Computed values

Crystal; Symmetry; System; Theory; Remark; Result; experiment
trigonal SrMg2H6; No. 162; -; HSE; -; "a 5.133 Å; unit-cell parameter c 5.130 Å"; -
tetragonal Rh2PdSn; No. 139; -; r²SCAN; -; "a 4.110 Å; unit-cell parameter c 7.326 Å"; -
rhombohedral Au7In6Sn2; No. 146; Ga_In defect (11-fold site), 1 of 12 replaced; r²SCAN; -; "a 7.815 Å; unit-cell parameter c 19.67 Å; mean distance between the dopant and its 11 nearest neighbours 3.081 Å; relative change in mean atomic volume -1.662 %"; -
rhombohedral Ag2Cu7; No. 148; Au_Cu defect (next to 6 Ag and 6 Cu), 1 of 28 replaced; r²SCAN; -; "a 4.614 Å; unit-cell parameter c 19.13 Å; mean distance between the dopant and its 12 nearest neighbours 2.709 Å; relative change in mean atomic volume 1.653 %"; -
monoclinic SrSnO3; No. 11; -; r²SCAN; -; "a 6.242 Å; b-axis length 4.104 Å; unit-cell parameter c 6.821 Å"; -
infinite-layer LaNiO2; -; Ag_Ni defect, 1 of 8 replaced; r²SCAN; -; "a 3.974 Å; unit-cell parameter c 3.389 Å; mean distance between the dopant and its 4 nearest neighbours 2.302 Å; relative change in mean atomic volume 1.819 %"; -
monoclinic Zn4S2SeTe; No. 6; P_S defect (site 1 of 2), biaxial ε∥ = -2.4% in (001) ∥ {10-10}_hex of the parent lattice, 1 of every 8; GGA-PBEsol; -; "a 6.349 Å; b-axis length 3.866 Å; unit-cell parameter c 7.000 Å; mean distance between the dopant and its 4 nearest neighbours 2.282 Å; relative change in mean atomic volume 0.109 %"; -
trigonal Pd2AgS3; No. 164; Cl_S defect, 1 of 18 replaced; r²SCAN; -; "a 7.038 Å; unit-cell parameter c 5.171 Å; mean distance between the dopant and its 4 nearest neighbours 2.568 Å; relative change in mean atomic volume 0.470 %"; -
BaIrIn2; R3m; Sn substituting for In (site 2 of 2), 1 in 16; r²SCAN; -; "a 4.684 Å; unit-cell parameter c 18.00 Å; mean distance between the dopant and its 6 nearest neighbours 2.934 Å; relative change in mean atomic volume -0.173 %"; -
cubic YNi4In; No. 216; -; r²SCAN; -; a 6.989 Å; a = 7.034 Å (MgCu4Sn type)
tetragonal HfPt9Zn2; No. 123; Pd_Pt defect (site 3 of 4), 1 of 18 replaced; r²SCAN; -; "a 3.947 Å; unit-cell parameter c 11.70 Å; mean distance between the dopant and its 12 nearest neighbours 2.769 Å; relative change in mean atomic volume -0.073 %"; -
Rh4Cu5; I4/mmm; -; r²SCAN; -; "a 7.863 Å; unit-cell parameter c 3.675 Å"; -
Ba4SrGaAl5; P-6m2; -; r²SCAN; -; "a 6.027 Å; unit-cell parameter c 10.99 Å"; -
tetragonal La2YNi; No. 99; -; r²SCAN; -; "a 3.512 Å; unit-cell parameter c 9.311 Å"; -
cubic Laves phase YbFe2; -; Zn_Fe defect, 1 of 16 replaced; GGA-PBEsol; -; "a 7.016 Å; mean distance between the dopant and its 6 nearest neighbours 2.564 Å; relative change in mean atomic volume 1.617 %"; -
CuAl3As2Se2; P-4m2; Ge substituting for Al (next to 2 As and 2 Se), 1 in 12; r²SCAN; -; "a 3.989 Å; unit-cell parameter c 11.27 Å; mean distance between the dopant and its 4 nearest neighbours 2.545 Å; relative change in mean atomic volume 0.888 %"; -
AgCrO3F; C2/m; N substituting for O (1-fold site), 1 in 12; rVV10; -; "a 9.268 Å; b-axis length 7.691 Å; unit-cell parameter c 4.915 Å; average distance from the impurity site to its closest neighbour 1.681 Å; relative change in mean atomic volume -0.021 %"; -
NbRh; P4/mmm; Hf substituting for Nb, 1 in 16; r²SCAN; -; "a 2.869 Å; unit-cell parameter c 3.823 Å; mean distance between the dopant and its 12 nearest neighbours 2.851 Å; relative change in mean atomic volume 0.646 %"; -
monoclinic CuInGeO4; No. 9; Cr_Ge defect, 1 of 4 replaced; r²SCAN; -; "a 6.561 Å; b-axis length 10.30 Å; unit-cell parameter c 6.202 Å; mean distance between the dopant and its 4 nearest neighbours 1.792 Å; relative change in mean atomic volume -0.326 %"; -
tetragonal SnPtO4; No. 109; Fe_Pt defect, 12.5% Fe-doped; r²SCAN; -; "a 6.572 Å; unit-cell parameter c 6.379 Å; mean distance between the dopant and its 6 nearest neighbours 2.024 Å; relative change in mean atomic volume -0.077 %"; -
tetragonal PdAu4Ag4; No. 139; -; r²SCAN; -; "a 8.702 Å; unit-cell parameter c 4.053 Å"; -
ZrMnGa5; P4/mmm; Ta substituting for Zr, 1 in 4; GGA-PBEsol; doubtful; "a 4.079 Å; unit-cell parameter c 6.664 Å; mean distance between the dopant and its 12 nearest neighbours 2.856 Å; relative change in mean atomic volume -0.780 %"; -
orthorhombic ScPtGa; No. 62; -; r²SCAN; -; "a 6.335 Å; b-axis length 4.342 Å; unit-cell parameter c 7.520 Å; mass density 9.946 g/cm^3; average nearest-neighbor distance 2.615 Å; minimum interatomic distance 2.528 Å"; a = 6.308, b = 4.334, c = 7.514 Å (Guinier powder XRD, on the paper's own axes)
hexagonal NbV2; No. 194; Mn_V defect (6-fold site), 1 of 24 replaced; r²SCAN; -; "a 5.096 Å; unit-cell parameter c 8.000 Å; mean distance between the dopant and its 6 nearest neighbours 2.443 Å; relative change in mean atomic volume -0.494 %"; -